Comparing methods with experiment: bulk modulus

CaFe2O4 (Pnma): measured: 181 GPa (synchrotron powder diffraction in a diamond anvil cell); 159 GPa (single crystal, single-crystal X-ray diffraction under pressure) | calculated: r²SCAN+U+rVV10 183 GPa; r2SCAN 178 GPa; r²SCAN+U 179 GPa
monoclinic Cr3Te4: measured: 43 GPa (powder, synchrotron XRD in diamond anvil cell to 30 GPa) | calculated: r2SCAN 53 GPa; r²SCAN+rVV10 56 GPa
calcite CaCO3 (R-3c): measured: 73.3 GPa (calcite, 298 K, adiabatic, isotropic average) | calculated: PBE0 79.1 GPa; r2SCAN 83 GPa; PBE 73.6 GPa; PBEsol 81.12 GPa; LDA 92.4 GPa
zinc-blende ZnTe: measured: 52.8 GPa (zincblende, low-temperature limit); 51 GPa (zincblende) | calculated: PBE 43.58 GPa; PET-OMAD-S+D3(BJ) (machine-learned potential) 53.79 GPa; PBEsol+D3(BJ)-ATM 55.29 GPa; HSE06 47.2 GPa; LDA 55.54 GPa
FeB (Pnma): measured: 248 GPa (powder, X-ray diffraction in a diamond anvil cell to 24 GPa) | calculated: PBEsol 318 GPa
CaGeO3 (I41/a): measured: 124 GPa (garnet) | calculated: r2SCAN 129 GPa
B2 BaS: measured: 21.4 GPa (8-coordinate, high-pressure phase) | calculated: r2SCAN 50 GPa; r²SCAN+rVV10 52 GPa
rhodochrosite (MnCO3) (R-3c): measured: 108 GPa (compression equation of state); 107 GPa (calcite structure, powder, 300 K, high-pressure energy-dispersive XRD); 114 GPa (rhodochrosite, 300 K) | calculated: PBEsol 108 GPa; r2SCAN 110 GPa; LDA 119 GPa; HSE06 107 GPa; vdW-DF-cx, Reuss's bound, as under hydrostatic pressure 100 GPa